Computed values

- Li<sub>2</sub>NbH<sub>7</sub> [No. 38]: DFT (r2SCAN) formation energy per atom -0.25 eV/atom
- LiAl(OH)4 [Pm]: r2SCAN+rVV10 formation energy per atom -1.80 eV/atom
- Na<sub>2</sub>PtAs [No. 63]: DFT (r2SCAN) formation energy per atom -0.57 eV/atom
- KTaO2 [P63/mmc]: hybrid DFT (HSE06) formation energy per atom -2.12 eV/atom
- Li<sub>2</sub>ScNiAl<sub>2</sub> [No. 63]: DFT (PBE) formation energy per atom -0.32 eV/atom
- NH<sub>4</sub>VCl<sub>3</sub> [No. 215]: r2SCAN+rVV10 formation energy per atom -1.04 eV/atom
- CsSbP<sub>2</sub>S<sub>6</sub> [No. 4]: DFT (PBE) formation energy per atom -0.51 eV/atom
- epsilon-Ti2N [P42/mnm]: DFT (PBE) formation energy per atom -1.32 eV/atom [experimental value: formation enthalpy -397.4 kJ/mol, or -1.373 eV/atom (handbook value quoted as experimental)]
- KSc(SO<sub>4</sub>)<sub>2</sub> [No. 164]: hybrid DFT (HSE06) formation energy per atom -2.14 eV/atom
- YP [No. 216]: hybrid DFT (HSE06) formation energy per atom -1.27 eV/atom [experimental value: YP (NaCl type, Fm-3m): formation enthalpy -73.7 kcal/mol, or -1.6 eV/atom]
- ThFe<sub>12</sub> [No. 65]: DFT (r2SCAN) formation energy per atom 0.20 eV/atom
- LuNbO<sub>4</sub> [No. 125]: r2SCAN+U formation energy per atom -3.51 eV/atom
- Bi<sub>6</sub>Mg<sub>3</sub>Te<sub>2</sub>Br<sub>8</sub> [No. 2]: r2SCAN+rVV10 formation energy per atom -0.93 eV/atom
- MnSbS [P21/c], no spin: DFT (PBE) formation energy per atom -0.29 eV/atom
- Ca<sub>4</sub>Mn<sub>3</sub>SnO<sub>12</sub> [No. 14]: r2SCAN+U formation energy per atom -2.53 eV/atom
- Ag2HgGeTe4 [I-4]: r2SCAN+rVV10 formation energy per atom -0.09 eV/atom
- RaCdTl [No. 194]: DFT (r2SCAN) formation energy per atom -0.36 eV/atom
- KLiS [No. 129]: DFT (PBE) formation energy per atom -1.24 eV/atom
- Mg3Ag2 [P4132]: DFT (r2SCAN) formation energy per atom -0.13 eV/atom
- K2MgNi3O8 [C2/m]: r2SCAN+rVV10 formation energy per atom -1.49 eV/atom
- CdNi<sub>4</sub>Mn<sub>7</sub>F<sub>24</sub> [No. 149]: r2SCAN+U formation energy per atom -2.67 eV/atom
- NaLiEu<sub>2</sub>F<sub>6</sub> [No. 148]: r2SCAN+rVV10 formation energy per atom -3.64 eV/atom
- PaSbAs [No. 129]: DFT (r2SCAN) formation energy per atom -0.77 eV/atom
- TlMgBrCl<sub>2</sub> [No. 127]: r2SCAN+rVV10 formation energy per atom -1.69 eV/atom